DFT results

LaBiFe2O6 [No. 146] ((0001) biaxial strain, ε = -0.8%) was studied in HSE06, where its computed band-gap energy equals 2.39 eV. Measurements on unstrained LaBiFe2O6 (orthorhombic perovskite, Pnma) find a band gap of 2.17 eV (ceramic, UV-Vis-NIR diffuse reflectance).
Within PBE, ScBO3 (scandium borate) [No. 167] (at the lattice parameters of GaBO3) is found to have a computed band-gap energy of 4.67 eV.
Within PBE, MoWSSe3 [No. 156] ([0001] axis strained uniaxially by +1.5%) is found to have a computed band-gap energy of 0.86 eV.
In3AlP3As [No. 1] was studied in HSE06@PBE, where its computed band-gap energy equals 1.66 eV.
Within revPBE, Al2PAs [P3m1] is found to have a computed band-gap energy of 1.80 eV.
InGaS2 [No. 186] was studied in LDA (VWN), where its computed band-gap energy equals 0.75 eV.
CuCo3PtNi3 [No. 115] was studied in WC, where its computed band-gap energy equals 0.00 eV.
Cu2SeSO8 [No. 38] (ε_biax = -3% in the (001) plane, all other strains zero) was studied in PBE, where its computed band-gap energy equals 0.40 eV.
Within rSCAN, MgBi2O5 [No. 63] (under 6 GPa) is found to have a computed band-gap energy of 0.00 eV.
Ti3VO8 [C2/m] (-1.5% biaxial strain in the (100) plane) was studied in PW91+U, where its computed band-gap energy equals 1.07 eV.
Within r2SCAN, zinc blende aluminum phosphide is found to have a computed band-gap energy of 1.94 eV. When it is measured, the band gap is 2.5 eV (300 K).
Ag2TaNbO6 [No. 146] (at the lattice parameters of Na2TaNbO6) was studied in PBEsol, where its computed band-gap energy equals 1.76 eV.
Within SCAN, BaSrTiNbO6 [F-43m] is found to have a computed band-gap energy of 0.00 eV.
Within HSEsol, Ba2HgFeS4 [No. 123] is found to have a computed band-gap energy of 0.00 eV.
Within GLLB-SC, Tl3SbTe3 [No. 160] is found to have a computed band-gap energy of 1.31 eV.
Within LDA, W2Mo2S3Te5 [Pm] (-0.75% uniaxial strain along [100]) is found to have a computed band-gap energy of 0.73 eV.